DFT results

When MoN (phase not stated) is measured, the work function is 5.33 eV (capacitor top electrode material). PBE predicts that the (10-10) hexagonal molybdenum mononitride surface (#194) (12.3-Å-thick slab) has a work function of 4.52 eV.
PBEsol predicts that the (110) surface of KInS2 (I-42d) (10.1 Å film) has an E_vac − E_VBM of 5.31 eV.
r²SCAN predicts that the (100) surface of KIn2Ga2 (I4/mmm) (9.2 Å film) has a work function of 3.60 eV.
PBE+D3(BJ) predicts that the (11-20) hexagonal ordered Sn₀.₅Ge₀.₅ surface (#186) (hydrogen-terminated film, 4.3 Å thick) has a CBM depth below vacuum of 2.92 eV.
optB88-vdW predicts that chlorine on the sulfur site (ClS) in tungstenite (tungsten disulfide) (#194) (+3% (0001) epitaxial strain, dopant fraction 1/16) has a calculated gap between the highest occupied and lowest unoccupied levels of 0.000 eV.
LDA predicts that a (11-20) film of Ta2C (about 8 Å thick, with Hf for the outermost Ta) has a work function of 3.50 eV.
PBEsol predicts that antimony on the silicon site (SbSi) in trigonal tantalum disilicide (#151) (substituted fraction x = 1/18) has a DOS within ~0.4 eV of EF of 0.310 states/eV per atom.
revPBE gives monoclinic W₃S₅Te (#8) a CBM effective mass of 0.51 m_e.
PBE gives a substitutional gallium atom (GaIn) in bct indium (6.25% Ga substitution) a lattice constant a of 3.468 Å, a lattice parameter c of 4.450 Å, an average distance from the dopant site to its 12 nearest neighbors of 3.326 Å and a change in cell volume per atom of -2.224 %.
rev-vdW-DF2 gives Cu substituting for Pd in PtPdSe4 (P21/c) (1 in 4) a lattice constant a of 5.856 Å, a b-axis length of 5.949 Å and a change in cell volume per atom of -3.722 %.
PBE+D3(BJ) gives monoclinic MoW₂S₆ (#8) a crystal density of 6.994 g cm⁻³, a mean nearest-neighbor separation of 2.404 Å, a lattice constant a of 5.467 Å, a b-axis length of 9.470 Å, a lattice parameter c of 6.286 Å and a ∠(a, c) of the conventional cell of 106.9 °.
Measurements on CdTe (F-43m) find a volume of 34.01 Å³/atom (diffraction). Stillinger-Weber (force field) predicts that zinc-blende cadmium telluride has a mean atomic volume of 34.4 Å^3/atom.
PBE+D3(BJ) gives a neutral oxygen vacancy defect (VO) in tetragonal Ge₂CO₂ (#119) (25-atom supercell, -0.5% in-plane biaxial strain, (001)-oriented in the ordered crystal's frame, pure-element reservoirs) a ΔEf of 3.44 eV.
MS2 predicts that the (001) orthorhombic cesium triiodide surface (#62) (15.7-Å-thick slab) (remark: doubtful: it includes the strain energy of another functional's geometry) has a γ_surf of 0.07 J m-2.
PET-OMat-S (machine-learned potential) gives a neutral selenium-on-sulfur antisite (SeS) (site 1 of 3) in monoclinic ordered In₂S₂.₅Se₀.₅ (#5) (40 atoms per supercell, pure elements as reference) a ΔEf of 0.17 eV.
In the lab, NaC (Immm) shows a = 4.189, b = 5.386, c = 6.401 Å (diffraction, on the paper's own axes). In the lab, NaC (I41/acd) shows a density of 1.575 g/cm³ (288 K). PBE gives orthorhombic sodium carbide (#71) a lattice constant a of 4.177 Å, a b-axis length of 5.432 Å, a lattice parameter c of 6.372 Å, a crystal density of 1.608 g cm⁻³, a mean nearest-neighbor separation of 1.934 Å and an average nearest-neighbor distance around Na (CN = 7) of 2.745 Å.
HSE06 gives the (11-20) rhombohedral Al₂CTe surface (#160) (9.1-Å-thick slab) a calculated band gap of 1.11 eV.
AM05 predicts that the (101) tetragonal ordered Na₂S₀.₅Se₀.₅ surface (#123) (15.3-Å-thick slab) has a CBM depth below vacuum of 1.33 eV.
In the lab, Al2O3 (phase not stated) shows a mean surface energy of 0.905 J/m² (polycrystal). r²SCAN predicts that the (11-20) rhombohedral alumina surface (#148) (7.2-Å-thick slab) has a γ_surf of 1.95 J m-2.
PET-OMAD-S (machine-learned potential) predicts that nitrogen on the carbon site (NC) in trigonal SnSi₂CGe₂ (#156) (substituted fraction x = 1/4) has a ΔE_sub of -0.82 eV.
PBE predicts that a 2D form of GeBiSbTe₄ has an E_vac − E_VBM of 5.04 eV.
LDA gives a 2D form of rhombohedral WSSe (#160) (1-layer-thick film) (remark: doubtful) a CBM depth below vacuum of 3.51 eV.
optB88-vdW predicts that phosphorus on the sulfur site (PS) in cubic Ta₅AuS (#216) (substituted fraction x = 1/4) has a DOS within ~0.4 eV of EF of 0.601 states/eV per atom.
PBE predicts that the (0001) surface of ReFe3 (P63/mmc) (6.1 Å film) (remark: doubtful) has a γ_surf of 2.82 J m-2.
PBE gives the (010) orthorhombic TaW₂CN₂ surface (#38) (8.8-Å-thick slab) a DOS within ~0.2 eV of EF of 0.421 states/eV per atom.
PET-OMAD-S+D3(BJ) (machine-learned potential) predicts that monoclinic Cd₂ZnCl₆ (#12) has a bulk modulus B0 of 26 GPa.
In the lab, PbS (Fm-3m) shows an electron affinity of 4.6 eV (300 K). PBE predicts that the (001) face of galena (lead sulfide) (#225) (12.1-Å-thick slab) has a CBM depth below vacuum of 3.14 eV.
PET-OMAD-S (machine-learned potential) predicts that the (0001) hexagonal Au₂InGa₂ surface (#194) (19.7-Å-thick slab) has a γ_surf of 0.75 J m-2.
When bulk NbAs (I41md) is measured, the band gap is 0 eV (a metal, no gap). rSCAN gives the (100) tetragonal niobium arsenide surface (#109) (8.6-Å-thick slab) a calculated band gap of 0.00 eV.
HSEsol gives Na12Au2CuAgO8 (Amm2) a calculated band gap of 2.94 eV.
PBEsol predicts that orthorhombic TiW (#65) (remark: doubtful: it includes the strain energy of another functional's geometry) has a formation energy per atom of -0.02 eV atom⁻¹.
LDA gives a 2D form of rhombohedral ordered InSe₀.₅S₀.₅ (#160) (thickness of 4 layers) a CBM effective mass of 0.15 m_e.